Simulation summary

Formula; Space group; Case; Functional; Remark; Result; experiment
tetragonal Cs5P5Se12; P-4, no. 81; after r2SCAN+rVV10 structural relaxation; G0W0 and the Bethe-Salpeter equation, for the lowest exciton, which may be dark or indirect; estimated for the indirect exciton, with the direct one at 2.50 eV; theoretical optical band gap energy 2.34 eV; optical gap 2.17 eV (approximate, absorption edge)
t-Na3SbS4; -; -; BLYP; -; volume 28.1 Å3/atom; volume 23.39 Å³/atom (diffraction)
chalcopyrite CuGaS2; -; -; BEEF-vdW; -; volume 19.6 Å3/atom; volume 18.75 Å³/atom (diffraction)
monoclinic K3CdB5O10; P21/c, no. 14; -; SCAN; -; volume 13.6 Å3/atom; volume 13.75 Å³/atom (296 K, diffraction)
cubic TiNiSb; F-43m, no. 216; -; rev-vdW-DF2; -; volume 17.3 Å3/atom; volume 16.87 Å³/atom (diffraction)
rocksalt SnTe; -; -; PBE; -; E_f -0.29 eV atom⁻¹; formation enthalpy -61.1 kJ/mol (cubic)
FeB-type LaSi; Pnma, no. 62; -; PBE; -; E_f -0.74 eV atom⁻¹; formation enthalpy -130 kJ/mol (298 K)
ErAu; Pm-3m; -; rev-vdW-DF2; -; lattice parameter along the a axis 3.535 Å; a = 3.527 Å (diffraction)
orthorhombic BiMg2VO6; Pnma, no. 62; -; PBE+D3; -; "lattice parameter along the a axis 12.210 Å; lattice parameter b 5.472 Å; unit-cell parameter c 7.936 Å"; -
cubic DyNiSb; F-43m, no. 216; -; PBE; 4f levels left out; theoretical electronic band gap 0.31 eV; band gap 0.13 eV (quoted experiment)
B19 TiPt; Pmma; -; HSE06+D3; -; volume 14.6 Å3/atom; TiPt (Pm-3m): volume 16.26 Å³/atom (diffraction)
CdCl2-type CoCl2; -; -; vdW-DF2; -; "lattice parameter along the a axis 3.667 Å; unit-cell parameter c 17.467 Å"; a = 3.54 Å (CdCl2 type)
CoP; Pnma; -; vdW-DF-cx; -; E_f -0.66 eV atom⁻¹; formation enthalpy -125.5 kJ/mol (rhomb, 298 K)
KSbSe2; P-1; -; B3LYP; -; theoretical electronic band gap 2.30 eV; -
rock-salt NaCl; Fm-3m; on the r2SCAN structure; G₀W₀@r2SCAN; -; theoretical minimum direct energy gap 8.71 eV; band gap 8.97 eV
orthorhombic Cr3B4; Immm, no. 71; -; r²SCAN; -; volume 8.2 Å3/atom; volume 8.20 Å³/atom (diffraction)
ferberite (FeWO4); -; -; PBE; in its own antiferromagnetic order; net spin moment 0.00 μ_B/atom; -
rock-salt EuTe; Fm-3m; -; HSE06; -; "shear modulus (isotropic average) 22.9 GPa; Young's modulus of a randomly oriented polycrystal 56.3 GPa; isotropic transverse contraction ratio 0.228; C11 85.0 GPa; C12 9.2 GPa; C13 9.2 GPa"; C11 93.6 GPa (77.6 K), C12 6.7 GPa (single crystal, 77.6 K, ultrasonic velocities)
triclinic Na2Be4(B2O5)(BO3)2; P1, no. 1; -; PBE; -; volume 9.9 Å3/atom; -
monoclinic SrHI3O9; P21/c, no. 14; at the r2SCAN geometry; r2SCAN with independent particles and HSE06's gap, where absorption reaches 1 per μm; -; theoretical optical band gap energy 4.59 eV; -
alpha-SrSiO3; C2/c; -; PBEsol; -; E_f -3.09 eV atom⁻¹; formation enthalpy -1633.9 kJ/mol (298 K)
hexagonal Fe2(SeO3)3; P63/m, no. 176; -; B3LYP; in its own antiferromagnetic order; net spin moment 0.00 μ_B/atom; -
D022 TaAl3; I4/mmm; -; vdW-DF2; -; E_f -0.32 eV atom⁻¹; formation enthalpy -26.1 kcal/mol, or -0.283 eV/atom (298 K)
NaBrO3; P213; -; vdW-DF-cx; -; E_f -0.64 eV atom⁻¹; formation enthalpy -343 kJ/mol (cubic, 298 K)
orthorhombic CsGdCdSe3; Cmcm, no. 63; -; rVV10; -; "lattice parameter along the a axis 4.342 Å; lattice parameter b 15.809 Å; unit-cell parameter c 11.284 Å"; a = 4.278, b = 15.832, c = 11.155 Å (153 K, diffraction, on the paper's own axes)
L21 Pd2ZrIn; -; -; r²SCAN; -; lattice parameter along the a axis 6.583 Å; a = 6.553 Å (polycrystal, powder X-ray diffraction)
RbAg2SbS4; P3221; -; r²SCAN; -; theoretical minimum direct energy gap 1.18 eV; -
half-Heusler LiZnN; -; -; B3LYP; -; lattice parameter along the a axis 4.918 Å; a = 4.877 Å (C1_b, ordered)
orthorhombic Cs2CdGe3S8; P212121, no. 19; after r2SCAN+rVV10 structural relaxation; r2SCAN+rVV10 with independent particles and HSE06's gap, where absorption reaches 1 per μm; -; theoretical optical band gap energy 3.55 eV; band gap 3.38 eV (orthorhombic)
monoclinic Ca5(BO3)3F; Cm, no. 8; at the r2SCAN geometry; CAM-B3LYP; -; theoretical minimum direct energy gap 9.21 eV; -
alpha-MnMoO4; C2/m, no. 12; -; BEEF-vdW; -; theoretical electronic band gap 1.95 eV; -
galaxite (MnAl2O4); -; -; r2SCAN+U, at 300 K with vibrations; -; volume 10.0 Å3/atom; -